formula  symmetry  case  theory  remark  result  expt.
hexagonal YGaO3  P63cm  Al substituting for Ga, 1 in 6  DD-RSH-CAM  -  calculated widest gap near the Fermi level 6.315 eV; calculated gap between filled and empty levels 6.315 eV  -
monoclinic LaSe₂ (lanthanum diselenide)  P2₁/c  -  HSE06 hybrid DFT  -  calculated widest gap near the Fermi level 0.794 eV; calculated gap between filled and empty levels 0.794 eV  LaSe2 (P21/c): band gap = 1.06 eV (film, optical transmission)
Cd3STe2  P3m1  -  DD-r²SCANH  -  calculated widest gap near the Fermi level 1.288 eV; calculated gap between filled and empty levels 1.288 eV  -
AgCN4H4  P-1  neutral H vacancy (site 4 of 4), 40-atom cell  TASK  -  calculated widest gap near the Fermi level 2.596 eV; calculated gap between filled and empty levels 2.596 eV  -
monoclinic Al₂Se₅  C2/m  -  SCAN+rVV10  -  calculated widest gap near the Fermi level 1.561 eV; calculated gap between filled and empty levels 1.561 eV  -
In4GaPAs4  Cm  Sb substituting for As (site 4 of 4), 25% Sb  r²SCANh+SOC  -  calculated widest gap near the Fermi level 0.492 eV; calculated gap between filled and empty levels 0.492 eV  -
wurtzite boron nitride  -  Cl atom occupying a N lattice site (Cl_N), 4.17% Cl  DD-r²SCANH  doubtful: the cell's symmetry or starting geometry may have kept it from a lower structure  calculated widest gap near the Fermi level 4.708 eV; calculated gap between filled and empty levels 0.843 eV; net spin moment of the cell 2 μB; largest spin moment on one atom 0.163 μB  undoped BN (phase not stated): band gap = 6.0 eV (indirect)
Zn4S3Te  Amm2  neutral S vacancy (site 1 of 2), 32-atom cell  HSE06 hybrid DFT  -  calculated widest gap near the Fermi level 1.831 eV; calculated gap between filled and empty levels 1.831 eV  -
ZrSnSe₄  -  free-standing 2D crystal  HSE06 hybrid DFT  -  calculated widest gap near the Fermi level 1.581 eV; calculated gap between filled and empty levels 1.581 eV  -
Bi3InSe6  Cm  Ge substituting for Bi (site 1 of 3), 1 in 9  HSE06+D3(BJ)  doubtful  calculated widest gap near the Fermi level 0.486 eV; net spin moment of the cell 0.500 μB; largest spin moment on one atom 0.097 μB  Bi1.5In0.5Se3 (alloy, R-3m): band gap = 0.6 eV (film, optical)
MgHgSn2P4  I-4  -  optB88-vdW  -  calculated widest gap near the Fermi level 0.487 eV; calculated gap between filled and empty levels 0.487 eV  -
monoclinic CuIrS₂  P2₁/m  neutral Ir antisite on the S site (Ir_S) (site 2 of 2), 32-atom cell  DD-r²SCANH  doubtful  calculated widest gap near the Fermi level 0.824 eV  -
Cs2TiF4Cl2  C2/m  Br substituting for Cl, 1 in 8  r2SCAN meta-GGA  -  calculated widest gap near the Fermi level 3.493 eV; calculated gap between filled and empty levels 3.493 eV  -
ZnSiPAs  I212121  -  r²SCAN+rVV10  -  calculated widest gap near the Fermi level 1.352 eV; calculated gap between filled and empty levels 1.352 eV  -
orthorhombic Pb₃SSeTe  Imm2  -  WC  -  calculated widest gap near the Fermi level 0.346 eV; calculated gap between filled and empty levels 0.346 eV  -
rhombohedral Sb₂Se₂Te  R3̄m  C atom occupying a Se lattice site (C_Se), 1 in 14  MS-PBEl  -  calculated widest gap near the Fermi level 0.535 eV; calculated gap between filled and empty levels 0.000 eV  -